Computed values

## trigonal Zr3Si5C8 in #156, uniaxially strained by +2% along [0001], zero transverse strain
DFT (PBE) results
lowest ω_opt(Γ) (< 0 if imaginary): -25.12 cm⁻¹

## orthorhombic Fe5CoB6 in #38, biaxially strained by +3.6% in the (100) plane
PET-OMat-S (machine-learned potential) results
strain-induced change in total energy: 23.33 meV atom⁻¹
mean in-plane stress (negative in compression): 12.70 GPa

## hexagonal IrCo in #194
rSCAN results
remark: not the ground state
magnetization M: 1.3 μB/atom

## orthorhombic ordered Si0.5Sn0.5 in #69, biaxially strained by -1.2% in the (010) plane
DFT (PBEsol) results
volume: 28 Å³/atom

## monoclinic NbWTiVO8 in #8
DFT-LDA results
magnetization M: 0.1 μB/atom

## rhombohedral PbSi5N8 in #166
DFT (PBE) results
remark: doubtful
harmonic mean of the directional hole effective masses: 1.006 m₀

## InP (indium(III) phosphide), (001) in-plane biaxial strain of +2%, no out-of-plane cell relaxation
DFT-LDA results
lowest ω_opt(Γ) (< 0 if imaginary): 291.6 cm⁻¹

## tetragonal LiCuIn2Te4 in #82
optB88-vdW results
computed min. direct gap: 0.734 eV

## pyrochlore silver tantalate, biaxially strained by +2.4% in the (110) plane
DFT (r2SCAN) results
density: 7.676 g cm⁻³
⟨d_NN⟩: 2.113 angstrom
minimum first-shell distance around O: 1.942 angstrom
distance from oxygen to the furthest atom in its first coordination sphere: 2.007 angstrom
strain perpendicular to the (110) plane: -1.655 %
lab value: unstrained AgTaO3 (perovskite type): density = 9.244 g/cm³ (X-ray cell volume)

## monoclinic TaMoS4 in #12, -1.5% [010] uniaxial strain
PBE+D3(BJ) results
lattice constant a: 24.52 angstrom
lattice parameter b: 3.184 angstrom
lattice parameter c: 5.626 angstrom
density: 6.293 g cm⁻³
⟨d_NN⟩: 2.418 angstrom
minimum first-shell distance around S: 2.408 angstrom

## GaAs (gallium(III) arsenide), +4.5% [110] uniaxial strain
GW (G0W0@PBE) results
remark: doubtful: the gap is so narrow that the bands may be crossed or inverted
computed min. direct gap: 0.048 eV
lab value: unstrained GaAs (F-43m): band gap = 1.43 eV (bulk)

## Heusler Co2FeIn
DFT (PBEsol) results
density: 9.381 g cm⁻³
⟨d_NN⟩: 2.550 angstrom
lattice constant a: 5.890 angstrom
mean In-site bond distance (CN = 8): 2.550 angstrom
lab value: a = 5.716 Å (diffraction)

## monoclinic CsLuC2O6 in #15, -1% [100] uniaxial strain
r²SCAN+D4 results
conduction-band effective mass: 1.05 m₀

## cubic ScGa3C in #221
PET-OMat-S (machine-learned potential) results
remark: without LO-TO splitting
top zone-centre optical mode: 284 cm⁻¹

## orthorhombic Li2CdSnS4 in #31, biaxially strained by +3.6% in the (001) plane
DFT (r2SCAN) results
remark: without LO-TO splitting
top zone-centre optical mode: 371 cm⁻¹

## rhombohedral MgGePBi in #160, -0.8% [1-100] uniaxial strain
DFT (PBE) results
lattice constant a: 3.593 angstrom
density: 5.345 g cm⁻³
⟨d_NN⟩: 2.607 angstrom
minimum first-shell distance around Mg: 2.534 angstrom
distance from magnesium to the furthest atom in its first coordination sphere: 2.534 angstrom